NbIrLi (P-62m, #189) by SG4 -> average volume per atom 14.5 Å3/atom
KNa2MgH5 (Immm) by AM05 -> average volume per atom 14.2 Å3/atom
Ta$_3$TeS (Cmcm, #63) by r2SCAN+D3(BJ) -> average volume per atom 20.6 Å3/atom
Rh$_3$Zn$_2$Sb (P-3m1, #164) by HSE12s+SOC -> average volume per atom 14.3 Å3/atom
Cu$_2$Ga$_3$ (P-3m1, #164) by AM05 -> average volume per atom 14.8 Å3/atom
Sc3In3Al2N8 (P2/m), -3% uniaxial strain along [010] by PET-OMAD-S (machine-learned potential) -> average volume per atom 10.8 Å3/atom
ordered KNa$_{0.5}$Li$_{0.5}$ZnSe$_2$ (C222, #21) by LC-ωPBE -> average volume per atom 24.1 Å3/atom
BeZn$_4$SeTe$_4$ (Imm2, #44), +1% (100) biaxial strain by DFT (r2SCAN) -> average volume per atom 26.5 Å3/atom
TaPd$_2$Al (P4/mmm, #123) by PET-OMAD-S (machine-learned potential) -> average volume per atom 14.9 Å3/atom
MgZrRu$_4$ (F-43m, #216) by r2SCAN+rVV10 -> average volume per atom 15.9 Å3/atom
Ti$_4$GePN$_2$ (P-6m2, #187) by r2SCAN+rVV10 -> average volume per atom 12.4 Å3/atom
ordered Ga$_{0.5}$Al$_{0.5}$N (P4/nmm, #129), at a pressure of 4 GPa by DFT-PBEsol -> average volume per atom 8.7 Å3/atom
YCuZn (Cmcm, #63) by DFT (r2SCAN) -> average volume per atom 18.4 Å3/atom
BaAsF (Cmcm, #63), +1% (001) biaxial strain by DFT-PBEsol -> average volume per atom 23.5 Å3/atom
Pt$_3$Au$_6$ZnHg$_2$ (Cmm2, #35) by GAM -> average volume per atom 18.3 Å3/atom
TiSe2 (Pbca) by DFT (r2SCAN) -> average volume per atom 20.3 Å3/atom [observed: TiSe2 (P-3m1): volume 21.60 Å³/atom (diffraction)]
KLi$_2$F$_3$ (Immm, #71), +0.8% (010) biaxial strain by hybrid DFT (HSE06) -> average volume per atom 11.7 Å3/atom
AgPt$_5$ (P4/mmm, #123) by r2SCAN+SOC -> average volume per atom 15.6 Å3/atom
CsCa$_4$P$_2$As (P4/mmm, #123) by r2SCAN+D3(BJ) -> average volume per atom 34.1 Å3/atom
Ba5Sb2P2 (Cc) by PET-OMAD-S (machine-learned potential) -> average volume per atom 35.5 Å3/atom
Li6BiSb (P4/mmm) by DFT-PBEsol -> average volume per atom 17.7 Å3/atom
LaY$_2$TiO (P4/mmm, #123) by SCAN+rVV10 -> average volume per atom 22.6 Å3/atom
CoPt8 (I4/mmm), at 5 GPa by hybrid DFT (HSE06) -> average volume per atom 14.7 Å3/atom
A15 Mo$_3$Ir, at a pressure of 2.5 GPa by HSEsol -> average volume per atom 14.7 Å3/atom